DFT results

Crystal, Space group, Case, lab value, Theory, Remark, Result
tetragonal Ge2Si5C, "I-4, tetragonal", -, -, PET-OMat-S (machine-learned potential), -, energy of formation 0.1 eV/atom
Mg2CdIn2SiO8, Cm, -, -, SevenNet-0 (machine-learned potential), -, elastic Debye temperature 411.7 K
trigonal VAlBi, "P3112, trigonal", -, -, SevenNet-0 (machine-learned potential), -, bulk modulus 65 GPa
B27 TiSi, -, "(001) facet, 10.0 Å slab", -, vdW-DF-C09, -, density of states within about 0.2 eV of the Fermi level 0.856 states/eV per atom
orthorhombic Ba2CaPbNb4O12, "Fmmm, orthorhombic", "neutral Pb on the Ba site (PbBa), 40-site supercell, all Δμ = 0 relative to the elemental phases", -, PBEsol, -, defect formation energy 4.5 eV
rhombohedral Hf2TiSe6, "R-3, rhombohedral", -, -, LDA (VWN), doubtful, density of states within about 0.2 eV of the Fermi level 0.171 states/eV per atom
monoclinic TiSn3Se8, "P2/m, monoclinic", -, -, PET-OMat-S (machine-learned potential), doubtful: it includes the strain energy of another functional's geometry, energy of formation -0.5 eV/atom
HfZrS2O2, Cmmm, -, -, LDA, doubtful: it includes the strain energy of another functional's geometry, energy of formation -2.6 eV/atom
monoclinic K4NiPdAs4, "C2/m, monoclinic", -, -, r2SCAN, -, elastic Debye temperature 205.6 K
rhombohedral Y2GeI2, "R-3m, rhombohedral", "neutral I self-interstitial (I_i), 35-site supercell, all Δμ = 0 relative to the elemental phases", -, r2SCAN+D3(BJ), doubtful: it includes the strain energy of another functional's geometry, defect formation energy 2.3 eV
monoclinic ordered In0.75Al0.25P, "Cm, monoclinic", -, "In0.75Al0.25P (alloy, P63mc): band gap = 2.05 eV (nanostructure, 300 K, cathodoluminescence)", HSE06@PBE, -, calculated smallest direct gap 1.653 eV
tetragonal NiFe, "P4mm, tetragonal", "(110) facet, 3.5 Å slab", -, PBE, -, density of states within about 0.2 eV of the Fermi level 1.179 states/eV per atom; spin polarisation near the Fermi level -63.06 %; largest spin moment on one atom 2.933 μB
CdCl2, R-3m, "sheet, 1 layer", -, PBEsol+D3(BJ), -, energy of formation -1.1 eV/atom
D022 NbAl3, -, "Ge on the Al site (GeAl) (site 2 of 2), substitution level 1/27", -, PBEsol, -, density of states within about 0.4 eV of the Fermi level 0.163 states/eV per atom
orthorhombic AlGaPAs, "Pmc21, orthorhombic", "(010) facet, 6.8 Å slab", -, MS2, doubtful: it includes the strain energy of another functional's geometry, surface energy 0.7 J/m2
hcp Gd, "P63/mmc, hexagonal", "(0001) facet, 8.5 Å slab", "work function = 3.3 eV ((0001) face, 295 K, angle-resolved photoemission with synchrotron radiation)", RPBE, -, work function 3.3 eV
orthorhombic Ga2AlAsSb2, "Imm2, orthorhombic", "(100) facet, 4.3 Å slab", -, SCAN, -, electron affinity 4.2 eV
CdPdO2, Pmna, "(110) surface, 5.3 Å film", -, HSEsol, -, ionization energy 6.2 eV
γ-TiCu, "P4/nmm, tetragonal", "(100) facet, 7.7 Å slab", -, PBEsol, -, work function 3.6 eV
orthorhombic InGaAlAs3, "Imm2, orthorhombic", "(010) facet, 10.4 Å slab", -, r2SCAN, -, ionization energy 5.2 eV
cubic perovskite KMgH3, -, "Rb substituting for K, 1 in 8", -, r2SCAN, -, calculated widest gap near the Fermi level 3.143 eV; calculated gap between filled and empty levels 3.143 eV
iridarsenite (IrAs2), "P21/c, monoclinic", "(010) facet, 12.2 Å slab", -, PBEsol, -, work function 5.0 eV
orthorhombic Sr7CaIn2Bi2, "Fmm2, orthorhombic", -, -, PBE, -, calculated band gap 0.0 eV
BaGa2, P4/nmm, "Cd substituting for Ga (site 2 of 2), 1 in 16", -, PBE, doubtful: it includes the strain energy of another functional's geometry, substitution energy 0.4 eV